At the HSE06+D3(BJ) level, InGa5Se5S [Cm] (at 4 GPa) shows a volume per atom of 21.9 Å3/atom.

According to rMS-RPBEl, orthorhombic MgSiN2 [Pna21] has a volume per atom of 10.9 Å3/atom.

According to PBEsol, RaAlInTe4 [I222] (+1.2% uniaxial strain along [100]) has a volume per atom of 36.7 Å3/atom.

At the r2SCAN+D3(BJ) level, trigonal Ga3Sr3Ge2SbO14 [P321] (-1.5% (0001) biaxial strain) shows a volume per atom of 13.2 Å3/atom.

According to PBEsol, FrBaF3 [Pm-3m] has a volume per atom of 25.5 Å3/atom.

According to HSE06, orthorhombic In2Ru [Fddd] (at p = 3 GPa) has a volume per atom of 17.7 Å3/atom.

At the HSE06 level, CuAl2AsTe2 [I-4m2] shows a volume per atom of 26.0 Å3/atom.

According to r2SCAN+SOC, Ta2V2CN [P-3m1] has a volume per atom of 12.2 Å3/atom.

At the r2SCAN level, tetragonal CuAuSb2Se4 [I-4] shows a volume per atom of 28.6 Å3/atom.

At the rev-vdW-DF2 level, tetragonal Hf3Se2 [I4/mmm] shows a volume per atom of 21.1 Å3/atom.

At the r2SCAN level, cubic Rh7V [Fm-3m] shows a volume per atom of 13.6 Å3/atom.

At the LDA level, monoclinic GeP [C2/m] shows a volume per atom of 20.5 Å3/atom.

At the HSE06 level, monoclinic Mo2WC3 [Cm] shows a volume per atom of 10.2 Å3/atom.

According to r2SCAN, In2O3 [R3m] has a volume per atom of 13.5 Å3/atom. Measurements on In2O3 (R-3c) find a volume of 12.61 Å³/atom (diffraction).

According to HSE12s, tetragonal Ag2Au4Y [I4/mmm] has a volume per atom of 19.6 Å3/atom.

At the MACE-MPA-0 (machine-learned potential) level, orthorhombic MoNbTa2P4 [Pmm2] shows a volume per atom of 15.0 Å3/atom.

At the HSE06 level, hexagonal GaHf2B6 [P6/mmm] shows a volume per atom of 9.7 Å3/atom.

At the r2SCAN level, monoclinic SnSc2Se4 [C2/m] shows a volume per atom of 26.6 Å3/atom.

At the MACE-MPA-0 (machine-learned potential) level, monoclinic InSrClBr2 [P21/m] (+2.4% (001) biaxial strain) shows a volume per atom of 37.7 Å3/atom.

At the r2SCAN+D3(BJ)-ATM level, orthorhombic YGe3 [Cmcm] (under uniaxial strain of -2% in the [010] direction) shows a volume per atom of 20.2 Å3/atom.

At the PET-OMat-S+D3(BJ) (machine-learned potential) level, Cs2LiLuCl6 [Fm-3m] shows a volume per atom of 27.7 Å3/atom.

According to HSE06, orthorhombic AlZn2PdPt2Ti3 [Amm2] has a volume per atom of 15.0 Å3/atom.

At the MACE-MPA-0 (machine-learned potential) level, orthorhombic GeSiO4 [P2221] shows a volume per atom of 16.3 Å3/atom.

At the GFN1-xTB (tight binding) level, In4AlP5 [I-4m2] shows a volume per atom of 25.4 Å3/atom.